AlSr (P63/mmc)
functional: MACE-MPA-0 (machine-learned potential)
mean atomic volume: 37 A^3/atom

rhombohedral BN, 4.5 GPa
functional: r2SCAN+rVV10
lowest zone-center optical phonon frequency (negative if imaginary): 740.9 cm-1
in-plane (⊥ c) lattice thermal conductivity at room temperature: 548.9 W/(m K)
κ_l,avg (300 K, no isotope scattering): 442.4 W/(m K)
experiment: BN (phase not stated) at ambient pressure: thermal conductivity 390 W/(m K) (polycrystal, in the basal plane, 300 K, pyrolytic, 4.4% porosity)

W2Mo4CoRu3 (Amm2)
functional: GGA-PBEsol
formation energy per atom: 0.2 eV per atom

TiSeTe (P-3m1)
functional: HSE06+D3(BJ)
remark: without LO-TO splitting
highest-frequency Γ mode without LO–TO splitting: 338 cm-1

GeZr2C3 (P3m1)
functional: r²SCAN
lowest zone-center optical phonon frequency (negative if imaginary): 43.99 cm-1

Rh6AlSi4 (P-6m2)
functional: GGA-PBEsol
mean atomic volume: 14 A^3/atom

Sc2GeS (R-3m)
functional: GGA-PBEsol
elastic constant C13: 68.09 GPa
elastic constant C33: 147.9 GPa
elastic constant C44: 77.93 GPa
direction-averaged Drude plasma frequency: 2.983 eV
unscreened plasma energy in the basal plane: 3.225 eV
unscreened plasma frequency along c: 2.428 eV

stannite SnCdAg2Se4
functional: GW (G0W0 from r2SCAN)
calculated E_g (direct): 0.507 eV

tetragonal KN3, -3% [100] uniaxial strain, lateral dimensions fixed
functional: r²SCAN
strain-induced change in total energy: 2.473 meV per atom
uniaxial normal stress (compression negative): -1.674 GPa

AlAgGeSe4 (I-4)
functional: r²SCAN
lowest zone-center optical phonon frequency (negative if imaginary): 49.36 cm-1
average high-frequency dielectric constant: 6.977
directionally averaged lattice thermal conductivity κ_L at room temperature: 2.140 W/(m K)
in-plane (⊥ c) lattice thermal conductivity at room temperature: 2.076 W/(m K)
κ_L along the c axis at room temperature: 2.268 W/(m K)
κ_l,avg (300 K, no isotope scattering): 2.157 W/(m K)

SrMgNiGa (R3m)
functional: rVV10
mean atomic volume: 24 A^3/atom

Au4Li (I4/mmm)
functional: r²SCAN
N(E) within ~0.2 eV of E_F: 0.271 states/eV per atom
direction-averaged Drude plasma frequency: 8.061 eV
unscreened plasma energy in the basal plane: 8.926 eV
unscreened plasma frequency along c: 5.964 eV
(ρλ)_avg over directions: 10.02 10⁻¹⁶ Ω m²
ρλ perpendicular to the c-axis: 8.459 10⁻¹⁶ Ω m²

V4C3 (C2/m)
functional: GGA-PBEsol
remark: doubtful: two programs disagree under PBEsol
formation energy per atom: -0.5 eV per atom

TiGeP2O (Cc)
functional: r²SCAN
hole effective mass (harmonic mean over directions): 0.536 m_0

Sn2GaTi6 (P-62m)
functional: OFR2
formation energy per atom: -0.4 eV per atom

InScS2 (P63/mmc), biaxially strained by -4.5% in the (0001) plane
functional: r2SCANh
remark: doubtful
calculated E_g (direct): 2.231 eV

Si (Ia-3), biaxially strained by -1.6% in the (001) plane
functional: GGA-PBEsol
mean atomic volume: 18 A^3/atom
experiment: unstrained Si (Ia-3): volume 18.26 Å³/atom (diffraction)

RbCdCl3 (P63/mmc), +0.75% biaxial strain in the (10-10) plane
functional: HSE
lowest zone-center optical phonon frequency (negative if imaginary): -27.67 cm-1

ordered InSe0.5S0.5 (Cm), uniaxially strained by -2% along [010]
functional: HSE06+D3(BJ)
calculated bandgap: 2.0 eV

YScZn2 (P4/mmm)
functional: r²SCAN
ρ: 5.363 g cm⁻³
average nearest-neighbor distance: 2.931 Å
cell parameter a: 3.449 Å
c: 6.890 Å
average of the 13 shortest interatomic distances from the Zn site: 3.135 Å

Ge3S2Se4 (P-3m1)
functional: BEEF-vdW
remark: without LO-TO splitting
highest-frequency Γ mode without LO–TO splitting: 361 cm-1

AlZnAuTi (Pmmm)
functional: PET-OMAD-S (machine-learned potential)
incompressibility: 123 GPa

NiCu2O2 (P-3m1)
functional: GGA-PBEsol
formation energy per atom: -0.4 eV per atom

NaLaSrSSe2 (Cmcm)
functional: r²SCAN
formation energy per atom: -2.0 eV per atom